Computed values

Experimentally, YCu (Pm-3m) at ambient pressure has a = 3.477 Å (300 K). According to GGA-PBEsol, CsCl-type YCu (under an applied pressure of 1 GPa) has a lattice constant a of 3.411 Å, a density of 6.381 g/cm³, a mean distance to the nearest neighbour of 2.954 Å, a shortest distance from Cu to its first shell of neighbours of 2.954 Å, a longest distance from Cu to its first shell of neighbours of 2.954 Å and a change in volume of -1.235 %.
At the GGA-PBE level, ZnSiSb2 [P3m1, trigonal] ([0001] axis strained uniaxially by +3.6%) shows a lattice constant a of 4.291 Å, a lattice constant c of 7.349 Å, a density of 4.776 g/cm³, a mean distance to the nearest neighbour of 2.631 Å, a shortest distance from Si to its first shell of neighbours of 2.613 Å and a longest distance from Si to its first shell of neighbours of 2.725 Å.